r²SCAN run on Ag5CaIn (001) in Pnma finished: surface energy γ = 0.91 J/m²
r²SCAN run on Co6Fe5Ge in Immm finished: rigidity modulus = 113 GPa, E = 285 GPa
r²SCAN run on GeSc2Se in I41/amd, elements: metals (remark: another defect is cheaper) finished: lowest antisite pair formation energy = 7.91 eV
r2SCAN+U run on Fe5Mo5NaO30Sr9 in I-4 finished: rigidity modulus = 62 GPa, E = 161 GPa
HSE06+D3 run on ordered Cd0.2Zn0.8S in I-4 finished: magnetic moment = 0.00 μ_B/atom
r²SCAN run on Al7Ba2Si (101) in P-4m2 finished: surface energy γ = 0.85 J/m²
RPBE run on L12 GeNi3 in Pm-3m, compare: elements finished: GGA-RPBE energy gap = 0.00 eV
r²SCAN run on cubic perovskite CaCsF3 in Pm-3m finished: rigidity modulus = 31 GPa, E = 77 GPa; vs experiment: shear modulus = 30.6 GPa (Voigt average of measured elastic constants)
r²SCAN run on AlCo3 in Fm-3m finished: magnetic moment = 1.22 μ_B/atom
r2SCAN+rVV10 run on CdInPSe in R3m finished: formation energy from the elements = -0.52 eV/atom
r2SCAN+rVV10 run on Ag2MgS3SeSn in Cm, neutral missing Se atom, Se-rich finished: formation energy = 1.70 eV
RPBE run on C5Hf6O (131) in C2/m (remark: on (131), O next to Hf, H to C and Hf) finished: RPBE activation energy for H2O* dissociation = 0.18 eV, RPBE transition-state energy for H2O dissociation = -0.28 eV
r²SCAN run on Ge2P3SbZn2 in C2 finished: volume per atom = 21.8 Å3/atom
r2SCAN+rVV10 run on Hg8Cd3MoTe12 in P1 finished: largest site-resolved magnetic moment = 2.48 Bohr magnetons, net magnetization = 0.00 T, absolute spin polarisation at the Fermi level = 0.00 %, energy advantage of parallel spin alignment over the best alternative arrangement = -13 meV per magnetic atom
r²SCAN run on Ruddlesden–Popper Ba3O7Zr2, Cd at an interstitial site finished: binding energy (BE) of one additional Cd atom = -4.73 eV, volume occupied by a single inserted Cd atom = 22.4 Å³, change in the cell's net magnetic moment due to a single cadmium interstitial = 0.00 Bohr magnetons
r²SCAN run on C3Sc4 (100) in I-43d finished: workfunction = 2.52 eV
HSE run on KO3U in Pm-3m finished: calculated minimum direct band gap = 3.77 eV
r²SCAN run on MgSn3Sr3 (001) in Pmmn finished: ΔE_ads of undissociated NH3 at the r²SCAN level = -0.71 eV
r²SCAN run on Lu2O5Zr (110) in Cmcm finished: IP = 5.73 eV
DD-r2SCANH with spin-orbit coupling run on Bi4Ge3O12 in I-43d finished: Eg^dir − Eg (DD-r2SCANH) = 0.05 eV
r²SCAN run on chalcopyrite As2CdGe (110) finished: IP = 5.24 eV
r2SCAN+rVV10 run on Ba3Ge2Se7 in P21/c finished: formation energy from the elements = -1.44 eV/atom
r²SCAN run on Ba3Nb5O12Zr in P4/nmm finished: crystal elongation from the Wulff construction = 1, flatness of the minimum-surface-energy crystal shape = 1.121, area fraction of the dominant facet family in the Wulff shape = 36 %, Wulff-averaged surface energy = 1.33 J/m², 5 nm particle formation energy = -2.844 eV/atom, equilibrium crystal shape (ECS) sphericity Ψ = 0.87
r²SCAN run on Hf7Mg16O32Tc in C2/m finished: incompressibility = 144 GPa
G0W0 with the Bethe-Salpeter equation (from r2SCAN) run on rhombohedral FLaO finished: calculated optical band gap (G0W0-BSE) = 6.18 eV, G0W0-BSE energy of the first direct exciton = 6.18 eV, calculated exciton binding energy included in the optical gap = 0.92 eV
r2SCAN+rVV10 run on C6H8N4S in C2/c finished: volume per atom = 9.3 Å3/atom; vs experiment: volume = 9.95 Å³/atom (293 K, diffraction)
RPA, on RPBE's structures run on Cu2Pd5Sb (001) in I4/mmm finished: E_ads(H) from the RPA = -0.56 eV, RPA adsorption energy of CO = -1.45 eV, E_ads(H) − E_ads(CO) (RPA) = 0.90 eV
r²SCAN run on Sc5Sn3 (0001) in P63/mcm finished: surface energy γ = 1.16 J/m²
the study of adsorption in BEEF-vdW (on RPBE's structures) run on B6Zr5 (010) in Cmmm finished: BEEF-vdW ensemble spread of the H* binding energy = 0.10 eV, BEEF-vdW uncertainty in the adsorption energy of OH = 0.23 eV, σ_BEEF-vdW(ΔE_ads(H) − ΔE_ads(OH)) = 0.15 eV
r2SCAN+rVV10 run on Ag3Te3Y in R-3 finished: smallest principal value of the conduction-band effective mass tensor = 0.19 m_e, electron effective mass in the heaviest direction = 0.70 m_e, energy of the next band above the CBM at the same k-point, relative to the CBM = 0.64 eV, minimum CB to CB+1 separation ΔE_min around the CBM = 0.42 eV, energy separation between the CBM and the opposite-spin conduction band edge = 0.00 eV, lowest hole effective mass in any crystal direction = 0.36 m_e
r²SCAN run on Tb3Pt4Si4 in Immm finished: formation energy from the elements = -1.23 eV/atom
GGA-PBEsol run on Ni2Sc2Si in Immm finished: volume per atom = 15.0 Å3/atom